Computed values

| Crystal | Space group | Case | Functional | Result | experimental value |
|---|---|---|---|---|---|
| tetragonal FeCo8 | I4/mmm, #139 | - | rMS-RPBEl | net spin moment 1.84 Bohr magnetons per atom | - |
| monoclinic HfZrPtS3Se3 | Cm, #8 | - | r2SCAN | hole effective mass (harmonic mean over directions) 0.528 mₑ; median ħω of optical transitions 3.381 eV | - |
| rhombohedral BaZrN2 | R-3m, #166 | - | PET-OMAD-S (machine-learned potential) | C44 77.30 GPa; polycrystalline Poisson's ratio ν (Hill average) 0.240; speed of sound (longitudinal, polycrystalline) 6.155 km/s; shear sound speed (polycrystalline) 3.602 km/s; Debye temperature from elastic wave velocities 476.3 K | - |
| L10 VPt | - | - | PBEsol | crystal density 14.83 g/cm^3; average distance from each atom to its closest neighbor 2.671 Å; unit-cell edge length a 2.671 Å; lattice parameter c 3.861 Å; average nearest-neighbor distance at the 12-coordinate Pt site 2.691 Å | a = 2.694, c = 3.88 Å (diffraction) |
| monoclinic Sc4ZrO | C2/c, #15 | under uniaxial strain of +3% in the [100] direction | SevenNet-0 (machine-learned potential) | strain energy E_s 0.195 meV per atom; uniaxial stress σ (positive in tension) -1.146 GPa | - |
| tetragonal Ta4RuFe3 | P4/mmm, #123 | - | r2SCAN | net spin moment 0.47 Bohr magnetons per atom | - |
| cubic Zr2Mn6B | Fm-3m, #225 | parallel spin alignment | AM05 | net spin moment 1.21 Bohr magnetons per atom | - |
| orthorhombic BaSrGe4O6 | Amm2, #38 | - | TASK | effective mass of electrons 0.36 mₑ | - |